Calculated properties

Formula	Space group	System	Method	Computed band gap [eV]	experiment
Hf2Ti2MoIr3	F222	-	DFT-PBEsol	0.0	-
Ca2SCl2	R-3m, No. 166	-	sX-LDA	4.4	-
calcium bismuth antimonide Ca2BiSb	R3m, No. 160	(11-20)-oriented surface, film 9.8 angstroms in thickness	hybrid DFT (HSE06)	0.2	-
strontium nickel fluoride SrNiF6	R-3m, No. 166	(11-20)-oriented surface, film 7.1 angstroms in thickness	hybrid DFT (HSE06)	4.2	-
TiCoAl intermetallic	Cmcm, No. 63	-	hybrid DFT (HSE06)	0.0	-
NiIn3 intermetallic	P42/mnm, No. 136	(100)-oriented surface, film 6.8 angstroms in thickness	hybrid DFT (HSE06)	0.0	-
ScHfIr2 intermetallic	I4/mmm, No. 139	(100)-oriented surface, film 4.4 angstroms in thickness	hybrid DFT (HSE06)	0.0	-
hafnium nickel bismuth antimonide Hf4Ni4Bi3Sb	Fmm2, No. 42	-	HSE06+D3(BJ)	0.0	-
HfNbMn2 intermetallic	Fm-3m, No. 225	(110)-oriented surface, film 8.7 angstroms in thickness	DFT (LDA)	0.0	-
alpha-lithia	-	-	GW (G0W0 from PBE)	7.3	optical gap = 6.6 eV (optical absorption)
ScPt2In	Fm-3m	(110) surface, 11.5 Å film	hybrid DFT (HSE06)	0.0	-
magnesium nickel oxide MgNiO3	R-3, No. 148	(0001)-oriented surface, film 4.5 angstroms in thickness	hybrid DFT (HSE06)	3.4	-
Sr2AuCu intermetallic	P21/m, No. 11	(010)-oriented surface, film 6.7 angstroms in thickness	HSEsol+SOC	0.0	-
Al2AsBi	I-42d, No. 122	(110)-oriented surface, film 8.5 angstroms in thickness	DFT (r2SCAN)	1.0	-
cesium tantalum vanadium chloride Cs2TaVCl12	P2/m, No. 10	-	sX-LDA	2.1	-
Li2RaGeSe4	I-42m, No. 121	(100)-oriented surface, film 7.0 angstroms in thickness	hybrid DFT (HSE06)	3.1	-
CaFe2SiP	I4mm, No. 107	(100)-oriented surface, film 7.7 angstroms in thickness	hybrid DFT (HSE06)	0.0	-
RuCo4Ni3 intermetallic	Pmm2, No. 25	-	hybrid DFT (HSE06)	0.0	-
Heusler ScNi2Ga	-	(110)-oriented surface, film 10.5 angstroms in thickness	r²SCAN+rVV10	0.0	-
rubidium lithium zinc selenide RbLiZnSe2	I-4m2, No. 119	-	hybrid DFT (HSE06)	2.9	-
SrAuAg intermetallic	P-6m2, No. 187	(11-20)-oriented surface, film 7.1 angstroms in thickness	hybrid DFT (HSE06)	0.0	-
B4PAs2Sb	Cm, No. 8	(010)-oriented surface, film 5.1 angstroms in thickness	HISS+SOC	0.3	-
Nb2Cu	P4/nmm	(001) surface, 9.0 Å film	DFT-PBEsol	0.0	-
Sc4Pt2AgZn intermetallic	R-3m, No. 166	(11-20)-oriented surface, film 4.7 angstroms in thickness	hybrid DFT (HSE06)	0.0	-